DFT results

crystal	space group	case	theory	volume [Å³/atom]	measured
ordered In0.6Ga0.4P0.4As0.6	R3m, rhombohedral	under 3 GPa pressure	DFT (r2SCAN)	24	-
In2BSb2As	Imm2, orthorhombic	-	DFT (PBEsol)	26	-
ordered Ba0.5Sr0.5ZrO3	Amm2, orthorhombic	-	SevenNet-0 (machine-learned potential)	15	-
NaCl-type ZrAs	-	-	rSCAN	20	ZrAs (P63/mmc): volume = 20.16 Å³/atom (diffraction)
RuNiSi4	R-3m	-	DFT (PBEsol)	14	-
AuGaPAs	R3m, rhombohedral	-	DFT (LDA)	21	-
ordered InP0.25As0.5Sb0.25	P3m1, trigonal	-	DFT (r2SCAN)	29	-
LiMg2Mn3O8	R3m	at 10 GPa	DFT (PBEsol)	9	-